FePd2Cu in I4/mmm, ↑↑↓↓; rMGGAC; maximum atom-resolved spin moment 3.482 Bohr magnetons
ordered Mn2HgS2.5Se0.5 in P3m1; r2SCAN; maximum atom-resolved spin moment 4.482 Bohr magnetons
EuAgTeF in P4/nmm, on the lattice of EuAgSeF; PBEsol; maximum atom-resolved spin moment 6.608 Bohr magnetons
Ta2WVTe8 in P3m1, biaxially strained by -1.6% in the (0001) plane; HSE06; maximum atom-resolved spin moment 1.451 Bohr magnetons
CrAsSe4 in C2/m, parallel spin alignment; LDA; maximum atom-resolved spin moment 2.116 Bohr magnetons
AgFeS2 in I-4; PBEsol; maximum atom-resolved spin moment 2.841 Bohr magnetons
RhSeSO8 in Cm, under 4 GPa pressure; HSE06+D3(BJ); maximum atom-resolved spin moment 0.553 Bohr magnetons
H4MnAs3NS6 in R3, biaxially strained by +2.25% in the (0001) plane; PBEsol; maximum atom-resolved spin moment 4.191 Bohr magnetons; E_strained − E_unstrained 3.741 meV atom⁻¹; average in-plane normal stress (+ tensile, − compressive) 1.494 GPa
NdSb2O4Cl in P4/mmm; HSE06; maximum atom-resolved spin moment 2.827 Bohr magnetons
MnGe3S2Te2 in R-3m; PBEsol; maximum atom-resolved spin moment 4.232 Bohr magnetons
Ce3Pt4Ge2Si2 in Immm, at 4.5 GPa; HSE06; maximum atom-resolved spin moment 0.968 Bohr magnetons
V2MoSe6 in P-6m2; LDA; maximum atom-resolved spin moment 0.654 Bohr magnetons
La2NiVO6 in R-3, at 3 GPa; HSE06; maximum atom-resolved spin moment 1.694 Bohr magnetons
MnWP2 in P6_3/mmc; HSE03; maximum atom-resolved spin moment 2.847 Bohr magnetons
ordered PtZrMo0.5W0.5S6 in C2; rev-vdW-DF2; maximum atom-resolved spin moment 1.399 Bohr magnetons
α-NiMoO4, biaxially strained by +0.8% in the (100) plane; HSE06; maximum atom-resolved spin moment 1.746 Bohr magnetons; E_strained − E_unstrained 1.049 meV atom⁻¹; average in-plane normal stress (+ tensile, − compressive) 1.710 GPa; vs expt.: unstrained NiMoO4 (C2/m): ordered moment = 1.45 μB (for Ni, 1.5 K, neutron powder diffraction)